| compound | symmetry | case | lab value | method | remark | result |
|---|---|---|---|---|---|---|
| Hf2ScSn | Cmcm | (001)-oriented surface | - | r2SCAN | - | surface energy per unit area 1.5 J/m2 |
| MgCd2ZnTe4 | I-4 | - | - | AMSET without the carriers' screening of phonons (r2SCAN's bands fitted to HSE06's, with spin-orbit coupling) | - | thermoelectric power from AMSET for 10¹⁹ electrons/cm³ at 900 K -196 μV K⁻¹; Fröhlich scattering rate for electrons in the pristine material at 900 K 106.1 per ps; relative contribution of polar optical phonons to electron scattering in the pure crystal at 900 K 94 % |
| calcium metagermanate | R-3 | - | CaGeO3 (Pnma): volume 10.32 Å³/atom (diffraction) | r2SCAN | - | V/N 12 Å^3/atom |
| Ge2Os2Th | I4/mmm | (105)-oriented surface | - | r2SCAN+rVV10 | - | surface energy per unit area 1.8 J/m2 |
| perovskite neodymium scandium oxide | - | temperature: 300, grain: 20, mass of: Sc, mass: 69.7 | - | Boltzmann equation in the hybrid HSE06, with Sc's mass set to 69.7 | - | average lattice thermal conductivity at 300 K from the Boltzmann transport equation (HSE06, mass of one element changed) 4.84 W/(m K); lattice thermal conductivity along the most conductive direction at 300 K from the Boltzmann transport equation (HSE06, atomic mass of one element changed) 5.24 W/(m K); lowest directional κ_L at 300 K from the HSE06 phonon Boltzmann transport equation with one element's mass modified 4.56 W/(m K); lattice thermal conductivity anisotropy ratio κ_max/κ_min at 300 K (BTE, HSE06, one element's mass changed) 1.15; HSE06-BTE mean phonon thermal conductivity κ_ph at 300 K with no isotope disorder and the mass of one element substituted 4.88 W/(m K); HSE06-BTE average phonon linewidth normalized by frequency at 300 K with mass substitution on one element 2.64 % |
| KPd2Pb2 | I4/mmm | - | - | r2SCAN | - | ratio of the second-largest to the largest principal plasma energy 1; solar absorptance of a flat surface 47 %; daylight transmittance at a film thickness of 10 nm 31 %; localised surface plasmon Q factor (−ε_1/ε_2) for 633 nm light 0.08; reflectance at 633 nm 53 %; reflectance contrast between polarisations at 633 nm 6 points |
| GeO4Ti | Cmmm | - | - | a learned potential, quasi-harmonic to first order, on a structure that the potential relaxed and DFT didn't | - | coefficient of linear thermal expansion parallel to c at 300 K (machine learning force field) 4.6 ppm/K |
| CdCu2S4Si | Pmn21 | - | - | ensemble Monte Carlo (on r2SCAN's valleys corrected by HSE06) | - | electron drift velocity reduction from E_peak to 2E_peak 27 %; maximum of the electron velocity–field curve 1.63 10⁷ cm/s; field strength at which the electron drift velocity rises to 90% of its maximum 39 kV/cm; μ_e along the field (Monte Carlo) 530 cm²/(V s); field strength at which the electron drift velocity v_d peaks 53 kV/cm; average electron energy at 100 kV/cm 0.552 eV |
| InLu3N2 | P63/mmc | - | - | r2SCAN+rVV10 | - | E_f -1.6 eV/atom |
| ZrNbC2 | R-3m | spin-orbit: if heavy | - | r2SCAN | - | α²F-weighted log-average phonon energy from r2SCAN, including any correction for SOC 32.3 meV; London penetration depth λ_L in the clean limit 44 nm; r2SCAN superconducting coherence length in the clean limit, including any spin-orbit correction 91 nm; r2SCAN pairing gap variation over the Fermi surface, with spin-orbit correction if any 33 %; electron–phonon coupling constant times mean square phonon energy (r2SCAN, including any spin–orbit correction) 1278 meV² |
| ordered W0.5Mo0.5Si2 | P4/mmm | (110)-oriented surface | - | r2SCAN | - | work function Φ 4.2 eV |
| half-Heusler CoSnTa | - | (111)-oriented surface, ISPIN = 1 | - | r2SCAN | may be polar | surface energy per unit area 2.3 J/m2 |